Calculated properties

| formula | space group | case | theory | remark | result | observed |
|---|---|---|---|---|---|---|
| Ta2CuAl | Pmmm | - | PW91 | - | average DOS within approximately ±0.2 eV of the Fermi level 0.543 states/eV per atom | - |
| Al3PAs2 | Imm2 | - | DFT-r2SCAN | - | hole conductivity effective mass (directional harmonic mean) 0.301 m_0 | - |
| ordered Zr0.5Ti0.5O2 | Cmmm | (001) biaxial strain, ε = -1% | DFT-PBEsol | - | volume 11.3 Å³/atom | - |
| Ti3Mo3Co7 | R3m | - | DFT-PBEsol | - | average DOS within approximately ±0.4 eV of the Fermi level 1.343 states/eV per atom | - |
| Co3Al | P-3m1 | - | DFT-PBE | - | magnetization M 0.00 μB per atom | - |
| WS2 | - | isolated sheet, biaxial strain ε_∥ = +1% | DFT-HSE06 | - | computed VBM–CBM gap 2.12 eV | - |
| ordered Hf0.2Ti0.8N | C2/m | - | DFT-PBE | - | average DOS within approximately ±0.2 eV of the Fermi level 0.404 states/eV per atom | - |
| ordered Cd0.5Hg0.5Se0.5Te0.5 | P3m1 | - | MACE-MPA-0 (machine-learned potential) | - | frequency of the lowest Γ-point optical mode (negative values denote imaginary frequencies) 30.72 cm⁻¹ | - |
| CdSnO3 | C2/m | -2.4% uniaxial deformation along [010] | DFT-PBE | - | E_strain 4.750 meV atom⁻¹; uniaxial stress (tension positive) -4.261 GPa | - |
| SnGeCO | P3m1 | - | rSCAN | - | volume 15.4 Å³/atom | - |
| ordered Ge1.5Si1.5N4 | Pm | (001) biaxial strain, ε = +2.25% | revPBE | - | CBM effective mass 0.41 m_0 | - |
| TaSiC2 | P3m1 | 12% unlike-species pairs, P3m1 ordering | DFT-PBEsol | - | heat of formation -0.02 eV per atom | - |
| Ba2BiTaO6 | P4/mmm | - | DFT-PBEsol | - | heat of formation -2.47 eV per atom | - |
| Al5GaN6 | P31m | -4.5% [0001] uniaxial strain, lateral dimensions fixed | DFT-PBEsol | - | E_strain 24.81 meV atom⁻¹; uniaxial stress (tension positive) -16.28 GPa | - |
| Ta2WGe6 | C222 | -1.5% uniaxial deformation along [100] | DFT (LDA) | - | average DOS within approximately ±0.2 eV of the Fermi level 0.315 states/eV per atom | - |
| TaGe | F-43m | - | DFT-PBEsol | - | average DOS within approximately ±0.2 eV of the Fermi level 0.818 states/eV per atom; average band velocity magnitude at E_F 3.832 10⁵ m/s | - |
| HfTaC2 | P4/mmm | at the lattice parameters of TiTaC2 | DFT-PBE | - | frequency of the lowest Γ-point optical mode (negative values denote imaginary frequencies) 178.9 cm⁻¹ | - |
| BaPtSb | P-6m2 | - | PET-MAD-S 1.6 (machine-learned potential) | - | volume 29.8 Å³/atom | - |
| Na4CTe6O | P-62m | - | PBE+D3 | - | average DOS within approximately ±0.4 eV of the Fermi level 0.452 states/eV per atom | - |
| Ba2HfMnO6 | P4/mmm | - | PBE+U | - | heat of formation -3.11 eV per atom | - |
| double perovskite Sr2MgWO6 | I4/m | - | vdW-DF-C09 | - | heat of formation -3.12 eV per atom | - |
| ordered Hg0.5Mg0.5S | P3m1 | - | SevenNet-l3i5+D3(BJ) (machine-learned potential) | - | volume 24.1 Å³/atom | - |
| PtSiCSn | R3m | - | rev-vdW-DF2 | - | unit-cell parameter a 3.118 Å; lattice constant c 21.96 Å; ρ 9.535 g cm⁻³; mean nearest-neighbour distance 2.104 Å; shortest Sn–X distance (X in the first shell) 2.259 Å; longest Sn–X distance (X = first-shell neighbor) 2.259 Å | - |
| AlGe2TaO6 | Fm-3m | 2.5 GPa | PET-OMat-S (machine-learned potential) | - | volume 11.4 Å³/atom | - |
| K2TaCl6 | Fm-3m | +2% uniaxial strain along [110] | DFT-r2SCAN | - | ρ 3.232 g cm⁻³; mean nearest-neighbour distance 2.643 Å; shortest K–X distance (X in the first shell) 3.484 Å; longest K–X distance (X = first-shell neighbor) 3.560 Å; mean strain normal to the load axis -0.556 % | unstrained K2TaCl6 (phase not stated): density 3.017 g/cm³ |
| In3GaSe3S | - | sheet, -0.75% biaxial strain in its plane | DFT-PBE | - | IP 6.05 eV | - |
| WMoSe4 | P-6m2 | +3% biaxial strain in the (0001) plane, other dimensions held | GFN1-xTB (tight binding) | without LO-TO splitting | highest optical phonon frequency at Γ 291 cm⁻¹ | - |
| CuInO2 | P4mm | 8 GPa | DFT-PBE | doubtful | volumetric strain -12.27 % | - |
| CdZnS2 | P3m1 | - | DFT-PBEsol | doubtful | average electronic part of the relative permittivity 6.248; orientationally averaged refractive index in the long-wavelength limit 2.500 | - |
| Co5NiSi3 | Amm2 | - | DFT-PBEsol | - | heat of formation -0.42 eV per atom | - |
| ZnCl2 | - | isolated sheet, biaxial strain ε_∥ = +2% | DFT-PBE | - | mean nearest-neighbour distance 2.508 Å; height difference Δz between the highest and lowest atoms 2.687 Å; shortest Zn–X distance (X in the first shell) 2.508 Å; longest Zn–X distance (X = first-shell neighbor) 2.508 Å | - |
| fergusonite YNbO4 | C2/c | - | DFT-PBEsol | - | volume 12.1 Å³/atom | volume 12.22 Å³/atom (diffraction) |